compound	symmetry	case	theory	remark	isotropic aggregate VP [km/s]	polycrystalline transverse sound velocity [km/s]	Debye temperature (elastic) [K]	experiment
monoclinic gadolinium dicarbide	C2/c, #15	-	r²SCAN	-	4.804	2.566	348.9	-
La3FeIn	Pm-3m	-	PET-OMat-S (machine-learned potential)	-	2.780	1.234	133.8	-
palladium	-	-	EAM (force field)	-	4.659	2.028	278.3	longitudinal speed of sound = 4540 m/s (fcc, 293 K), transverse speed of sound = 1900 m/s (fcc), Debye temperature = 274 K (compiled low-temperature limit)
Cu	Fm-3m	-	GFN1-xTB (tight binding)	-	3.565	1.539	215.0	longitudinal speed of sound = 5.01 km/s (298 K), transverse speed of sound = 2.27 km/s (approximate), Debye temperature = 343 K (low-temperature value)
Ca2AlNbO6	Fm-3m	-	SevenNet-l3i5 (machine-learned potential)	-	8.419	4.666	681.9	-
MoAu5	Cmmm	-	r²SCAN	not the ground state	3.290	1.286	166.9	-
Ca2ZnGe	Fm-3m	on the lattice of Ca2ZnSn	PBEsol	-	4.192	2.701	299.5	-
cubic Sc3Tl	Pm-3m, #221	-	MACE-MPA-0 (machine-learned potential)	-	4.384	2.625	301.2	-
cubic ordered Sc0.25In0.75N	Pm-3m, #221	-	PET-OMAD-S (machine-learned potential)	-	6.585	3.784	542.5	-
PdNi2Zn	P4/mmm	on the lattice of PdNi2Al	PBEsol	-	5.297	2.578	375.9	-
cubic MgScRhPt	F-43m, #216	-	PET-MAD-S 1.6 (machine-learned potential)	-	4.377	2.103	279.8	-
Zr6FeZn5	Immm	-	PBEsol	-	4.877	2.343	302.5	-